Simulation summary

manganese nickel silicide (MnNiSi) in Pnma; r²SCAN; maximum local magnetic moment 3.15 Bohr magnetons; magnetization 0.99 T; modulus of the electron spin polarization P(E_F) 10 %; magnetic energy difference ΔE = E_other − E_FM (lowest-energy other order) 55 meV per magnetic atom [expt.: net moment 0.873 μB/atom]
TaTe2 in I4/mmm; r²SCAN (remark: the magnetic order is undecided); maximum local magnetic moment 0.28 Bohr magnetons; magnetization 0.05 T; modulus of the electron spin polarization P(E_F) 10 %; magnetic energy difference ΔE = E_other − E_FM (lowest-energy other order) 1 meV per magnetic atom
magnesium titanium oxide (Mg19TiO20) in Cmmm; r²SCAN; maximum local magnetic moment 1.00 Bohr magnetons; magnetization 0.00 T; magnetic energy difference ΔE = E_other − E_FM (lowest-energy other order) -78 meV per magnetic atom
Li-Mg-Ni compound Li8MgNi in P4/nmm; r²SCAN; maximum local magnetic moment 0.38 Bohr magnetons; magnetization 0.00 T; modulus of the electron spin polarization P(E_F) 0.00 %; magnetic energy difference ΔE = E_other − E_FM (lowest-energy other order) -5 meV per magnetic atom
niobium molybdenum oxide (NbMo2O8) in P21/m; r2SCAN+rVV10 (remark: the magnetic order is undecided); maximum local magnetic moment 0.34 Bohr magnetons; magnetization 0.00 T; modulus of the electron spin polarization P(E_F) 0.00 %; magnetic energy difference ΔE = E_other − E_FM (lowest-energy other order) -4 meV per magnetic atom
strontium bismuth oxide (Sr5Bi3O) in I4/mcm; r2SCAN+rVV10; maximum local magnetic moment 0.20 Bohr magnetons; magnetization 0.00 T; magnetic energy difference ΔE = E_other − E_FM (lowest-energy other order) -7 meV per magnetic atom
cobalt tungsten nitride (CoWN2) in P63/mmc; r²SCAN; maximum local magnetic moment 2.27 Bohr magnetons; magnetization 0.00 T; modulus of the electron spin polarization P(E_F) 0.00 %; magnetic energy difference ΔE = E_other − E_FM (lowest-energy other order) -71 meV per magnetic atom
manganese aluminum fluoride (MnAl5F18) in P-1; r2SCAN0 (remark: the magnetic order is undecided); maximum local magnetic moment 3.28 Bohr magnetons; magnetization 0.17 T
A15 Ti3Sb; r²SCAN; maximum local magnetic moment 0.59 Bohr magnetons; magnetization 0.42 T; modulus of the electron spin polarization P(E_F) 3 %; magnetic energy difference ΔE = E_other − E_FM (lowest-energy other order) 14 meV per magnetic atom
C2 Gd1 K1 O6 in C2/c; r²SCAN (remark: the magnetic order is undecided); maximum local magnetic moment 6.88 Bohr magnetons; magnetization 0.00 T; magnetic energy difference ΔE = E_other − E_FM (lowest-energy other order) 0.0 meV per magnetic atom
uranium zirconium phosphide (U3Zr4P8) in R-3m; r²SCAN; maximum local magnetic moment 1.92 Bohr magnetons; magnetization 0.24 T; modulus of the electron spin polarization P(E_F) 46 %; magnetic energy difference ΔE = E_other − E_FM (lowest-energy other order) 12 meV per magnetic atom
Ni37Ir2O40 in P-1; r2SCAN+U; maximum local magnetic moment 1.66 Bohr magnetons; magnetization 0.03 T; magnetic energy difference ΔE = E_other − E_FM (lowest-energy other order) -96 meV per magnetic atom
B2 Ni1 O5 Zn1 in P-1; GGA-PBEsol; maximum local magnetic moment 1.56 Bohr magnetons; magnetization 0.00 T; magnetic energy difference ΔE = E_other − E_FM (lowest-energy other order) -2 meV per magnetic atom
Mn-Ga-Al compound MnGaAl2 in I4/mmm; r²SCAN; maximum local magnetic moment 3.19 Bohr magnetons; magnetization 0.00 T; modulus of the electron spin polarization P(E_F) 0.00 %; magnetic energy difference ΔE = E_other − E_FM (lowest-energy other order) -95 meV per magnetic atom
praseodymium tin telluride (Pr5Sn2Te2) in I4/mmm; r²SCAN (remark: 4f moments left out; the magnetic order is undecided); maximum local magnetic moment 0.25 Bohr magnetons; magnetization 0.03 T; modulus of the electron spin polarization P(E_F) 1 %; magnetic energy difference ΔE = E_other − E_FM (lowest-energy other order) -1 meV per magnetic atom
Zr18SnAs9Te17 in P3m1; r²SCAN (remark: the magnetic order is undecided); maximum local magnetic moment 0.24 Bohr magnetons; magnetization 0.01 T; modulus of the electron spin polarization P(E_F) 5 %
titanium niobium oxide (TiNbO3) in R-3; r2SCAN+U (remark: the magnetic order is undecided); maximum local magnetic moment 0.33 Bohr magnetons; magnetization 0.00 T; magnetic energy difference ΔE = E_other − E_FM (lowest-energy other order) -3 meV per magnetic atom
manganese titanium nitride (Mn3TiN4) in P4/mmm; r²SCAN (remark: the magnetic order is undecided); maximum local magnetic moment 3.40 Bohr magnetons; magnetization 0.00 T; modulus of the electron spin polarization P(E_F) 0.00 %; magnetic energy difference ΔE = E_other − E_FM (lowest-energy other order) -69 meV per magnetic atom
Co-Ir-Zn compound Co8Ir15Zn9 in P3m1; r²SCAN (remark: the magnetic order is undecided); maximum local magnetic moment 2.18 Bohr magnetons; magnetization 0.63 T; modulus of the electron spin polarization P(E_F) 14 %; magnetic energy difference ΔE = E_other − E_FM (lowest-energy other order) 3 meV per magnetic atom
N1 S1 Zr1 in R-3m; r²SCAN (remark: the magnetic order is undecided); maximum local magnetic moment 0.17 Bohr magnetons; magnetization 0.07 T; modulus of the electron spin polarization P(E_F) 12 %; magnetic energy difference ΔE = E_other − E_FM (lowest-energy other order) 1.1 meV per magnetic atom
potassium tungsten oxide (KW2O5) in Pnma; r²SCAN; maximum local magnetic moment 0.47 Bohr magnetons; magnetization 0.00 T; modulus of the electron spin polarization P(E_F) 0.00 %; magnetic energy difference ΔE = E_other − E_FM (lowest-energy other order) -38.6 meV per magnetic atom
Zr-Mn-Ni compound Zr4Mn5Ni3 in Amm2; r²SCAN; maximum local magnetic moment 3.25 Bohr magnetons; magnetization 0.47 T; modulus of the electron spin polarization P(E_F) 9 %; magnetic energy difference ΔE = E_other − E_FM (lowest-energy other order) -96 meV per magnetic atom
Ba-Sr-Cu-Bi compound Ba5Sr2Cu2Bi in Cmc21; r2SCAN+rVV10 (remark: the magnetic order is undecided); maximum local magnetic moment 0.07 Bohr magnetons; magnetization 0.03 T; modulus of the electron spin polarization P(E_F) 27 %
potassium platinum oxide (K4PtO5) in C2; r²SCAN; maximum local magnetic moment 0.58 Bohr magnetons; magnetization 0.00 T; magnetic energy difference ΔE = E_other − E_FM (lowest-energy other order) -2 meV per magnetic atom
AuBe5-type UNi5; r²SCAN; maximum local magnetic moment 0.81 Bohr magnetons; magnetization 0.02 T; modulus of the electron spin polarization P(E_F) 68 %; magnetic energy difference ΔE = E_other − E_FM (lowest-energy other order) 11 meV per magnetic atom
Mg3IrO6 in Ia-3; r²SCAN; maximum local magnetic moment 1.13 Bohr magnetons; magnetization 0.00 T; magnetic energy difference ΔE = E_other − E_FM (lowest-energy other order) -73 meV per magnetic atom
Br24 Ca3 Gd1 La1 Th3 in Pm; r2SCAN+rVV10 (remark: the magnetic order is undecided); maximum local magnetic moment 6.99 Bohr magnetons
Ti6NbV7S26 in P-3; r²SCAN (remark: the magnetic order is undecided); maximum local magnetic moment 1.86 Bohr magnetons; magnetization 0.00 T; magnetic energy difference ΔE = E_other − E_FM (lowest-energy other order) -23 meV per magnetic atom
niobium manganese carbide (Nb15MnC16) in Im-3m; r²SCAN (remark: the magnetic order is undecided); maximum local magnetic moment 3.18 Bohr magnetons; magnetization 0.00 T; modulus of the electron spin polarization P(E_F) 0.00 %; magnetic energy difference ΔE = E_other − E_FM (lowest-energy other order) -1 meV per magnetic atom
Bi15 Gd1 O40 S8 in P1; r²SCAN (remark: the magnetic order is undecided); maximum local magnetic moment 6.89 Bohr magnetons; magnetization 0.09 T; magnetic energy difference ΔE = E_other − E_FM (lowest-energy other order) 0.0 meV per magnetic atom
NiPd in R-3m; r²SCAN; maximum local magnetic moment 0.95 Bohr magnetons; magnetization 0.51 T; modulus of the electron spin polarization P(E_F) 73 %; magnetic energy difference ΔE = E_other − E_FM (lowest-energy other order) 10 meV per magnetic atom
Fe-Co-Cu compound Fe3CoCu2 in Pmma; r²SCAN (remark: the magnetic order is undecided); maximum local magnetic moment 2.98 Bohr magnetons; magnetization 0.00 T; modulus of the electron spin polarization P(E_F) 0.00 %; magnetic energy difference ΔE = E_other − E_FM (lowest-energy other order) -2 meV per magnetic atom